Calculated properties

## Ni2SnSb (No. 166), at the lattice parameters of Au2SnSb
MACE-MPA-0 (machine-learned potential) results
remark: without LO-TO splitting
ω_max(Γ): 222 cm⁻¹

## Li2ScO6Cl (No. 148)
GW (G₀W₀@HSE06) results
theoretical lowest direct band-gap energy E_dir: 5.268 eV

## InGa2PAs2 (No. 8)
GGA-PBEsol results
direction-averaged hole mass m_h (harmonic mean): 0.070 m₀
G_Hill: 38.80 GPa
Young's modulus (Voigt–Reuss–Hill average): 97.83 GPa
Poisson's ratio (Hill): 0.261
calculated Vickers hardness (empirical relation): 5.858 GPa

## Ga2BP3 (No. 156), (0001) in-plane biaxial strain of -1.5%
PET-OMat-S (machine-learned potential) results
strain energy per atom: 4.984 meV/atom
average in-plane stress (σ_xx + σ_yy)/2 (tensile > 0): -3.104 GPa

## RbGaSbH (No. 156)
GGA-PBEsol results
elastic modulus C13: 13.35 GPa
elastic modulus C33: 29.91 GPa
elastic modulus C44: 15.44 GPa
Poisson's ratio (Hill): 0.237
longitudinal sound velocity v_l (polycrystalline): 3.339 km/s
transverse sound velocity v_t of the polycrystalline aggregate: 1.960 km/s

## FeTaF6 (No. 225)
LDA+U results
net spin moment: 0.38 Bohr magnetons per atom

## Li4BaBi2 (No. 166)
PET-OMAD-S (machine-learned potential) results
atomic volume: 25.3 Å^3/atom

## SiC (No. 44)
HSE results
theoretical VBM–CBM gap: 1.10 eV
observed: SiC (phase not stated): band gap 2.86 eV (298 K, one of two polymorphs)

## HfTiWPd (No. 99)
MS2 results
mean density of states in a window of roughly ±0.2 eV centred on E_F: 0.679 states/eV per atom
avg. Fermi velocity v_F: 4.083 10⁵ m/s

## GaBP2 (No. 115), under 8 GPa pressure
GW (G₀W₀@r2SCAN) results
theoretical VBM–CBM gap: 1.18 eV

## Pb3Be2S5 (No. 166)
r²SCAN results
theoretical VBM–CBM gap: 0.00 eV

## CdSiTeO6 (P312)
SevenNet-l3i5 (machine-learned potential) results
G_Hill: 53.66 GPa
Young's modulus (Voigt–Reuss–Hill average): 140.0 GPa
elastic modulus C11: 278.6 GPa
elastic modulus C12: 126.7 GPa
elastic modulus C13: 57.48 GPa
elastic modulus C33: 135.4 GPa

## KClF2 (No. 12)
GGA-PBEsol results
remark: without LO-TO splitting
ω_max(Γ): 462 cm⁻¹

## Mg2GeO4 (Cmc21)
r2SCAN+D3(BJ) results
remark: doubtful: it includes the strain energy of another functional's geometry
enthalpy of formation: -2.51 eV/atom

## Ta5Rh (No. 12)
r²SCAN results
mean density of states in a window of roughly ±0.2 eV centred on E_F: 0.555 states/eV per atom

## NaCl-type MgSe, -1.5% [111] uniaxial strain
r²SCAN results
atomic volume: 20.2 Å^3/atom

## Ta4GaAlC2 (No. 187)
r²SCAN results
enthalpy of formation: -0.61 eV/atom

## HfPdSi (No. 62)
PET-OMAD-S (machine-learned potential) results
atomic volume: 15.8 Å^3/atom
observed: volume 16.05 Å³/atom (diffraction)

## cubic Zr2C (Fd-3m)
GGA-PBEsol results
mean density of states in a window of roughly ±0.4 eV centred on E_F: 0.462 states/eV per atom

## anatase TiO2 (No. 141)
CAM-B3LYP results
theoretical VBM–CBM gap: 6.60 eV
observed: band gap 3.2 eV (anatase)

## Ti2CoGe (No. 216)
LDA results
mean density of states in a window of roughly ±0.2 eV centred on E_F: 0.665 states/eV per atom
avg. Fermi velocity v_F: 1.448 10⁵ m/s
spin polarisation in the vicinity of the Fermi level: 29.30 %
maximum local spin moment: 1.642 Bohr magnetons

## MgAgSe2O6 (C2/m), +2.4% uniaxial strain along [100]
HSE results
theoretical VBM–CBM gap: 0.00 eV

## Mo2BSn (No. 194)
r2SCAN+SOC results
mean density of states in a window of roughly ±0.2 eV centred on E_F: 0.604 states/eV per atom

## FrYO2 (No. 194)
r2SCAN+D3(BJ)-ATM results
enthalpy of formation: -2.85 eV/atom